DFT results

TaRuNiAl (P4mm), (110) slab, 10.7 Å film by GGA-PBE => E_surf 1.87 J/m²
RhCo2 (P-3m1) by GGA-PBE => net magnetization 1.37 μ_B/atom
Fe₂CoNi (Pmmm) by SevenNet-0 (machine-learned potential) => shear modulus (VRH average) 49.95 GPa, E_VRH 136.0 GPa
dhcp K (P6₃/mmc), (101̄0) slab, 16.3 Å film by r2SCAN meta-GGA => density of states within about 0.2 eV of the Fermi energy 0.761 states/eV per atom
IrCu₆Al (P4/mmm), Ru_Ir, 1 in 4 by DFT-LDA => density of states within about 0.4 eV of the Fermi energy 0.376 states/eV per atom
half-Heusler YNiBi, Biᵢ⁰, 24-atom cell by GGA-PBEsol => maximum host-atom displacement 0.223 Å
Hf₄ZrSe₁₀ (C2/m) by GLLB-SC => reciprocal of the direction-averaged inverse hole effective mass 0.350 m0
SbGaSe2Te (Cm), sheet, 2 layers by vdW-DF2 (remark: doubtful) => E_vac − E_F 4.64 eV
CuFeSe₂ (P3m1) by MACE-MPA-0 (machine-learned potential) => heat of formation -0.11 eV/atom
Al₂InGaO₆ (R3) by AM05 => calculated largest gap near E_F 3.186 eV, calculated gap between the highest occupied and lowest unoccupied levels 3.186 eV
alpha-GeSe, 2D sheet, 2 layers by GGA-PBE => calculated bandgap energy 0.99 eV [observed: GeSe (Pnma): band gap = 1.26 eV (nanostructure, 4 layers, diffuse reflectance)]
GaAl₅As₆ (Cm), Ge_As (site 2 of 6), 1 in 18 by GGA-PBE => lattice parameter a 15.07 Å, length of lattice vector b 4.055 Å, cell length c 9.680 Å, average distance from the dopant site to its 4 nearest neighbors 2.468 Å, change in cell volume per atom 0.291 %
Ti₂ZrCN₂ (I4/mmm) by GGA-PBEsol => density of states within about 0.4 eV of the Fermi energy 0.372 states/eV per atom
Ge₃Si₆C (Cm) by GGA-PBEsol => cell volume per atom 18.8 A^3/atom
SiC (Cm) by r2SCAN meta-GGA => lattice parameter a 10.53 Å, length of lattice vector b 3.014 Å, cell length c 7.788 Å
NiAgAl₂ (C2/m), (010) slab, 4.3 Å film by vdW-DF => density of states within about 0.2 eV of the Fermi energy 0.820 states/eV per atom
ZrSiC2 (P63mc), Ga substituting for Si, 1 in 8 by GGA-PBEsol (remark: doubtful) => average distance from the dopant site to its 4 nearest neighbors 2.082 Å
SnPbGe2Se4 (Pm) by DFT-LDA (remark: doubtful: it includes the strain energy of another functional's geometry) => ΔH_mix relative to SnGeSe₂ (P21/m) and PbGeSe₂ (P21/m) 8.856 meV/atom
CoNi₂Si₆ (Immm) by GGA-PBEsol => density of states within about 0.2 eV of the Fermi energy 0.142 states/eV per atom
K2ClBr (P4/mmm), (110) surface, 6.6 Å film by HSE06@PBE => calculated bandgap energy 5.74 eV
MgZnO2 (Pmmn), (010) surface, 4.2 Å film by GGA-PBEsol => avg. NN distance r_NN 2.107 Å, vertical distance between the film's topmost and bottommost nuclei 2.246 Å, minimum atomic pair distance r_min 2.091 Å
MgZnSSe (P3m1), (112̄0) slab, 4.0 Å film by PBE0@PBE => EA 2.63 eV
AlVC₂ (R3m), Hᵢ⁰, 28-atom cell, from the pure elements by revPBE (remark: doubtful: it includes the strain energy of another functional's geometry) => formation energy 0.51 eV
TiZrN₂ (R3̄m) by GGA-PBE => density of states within about 0.4 eV of the Fermi energy 0.413 states/eV per atom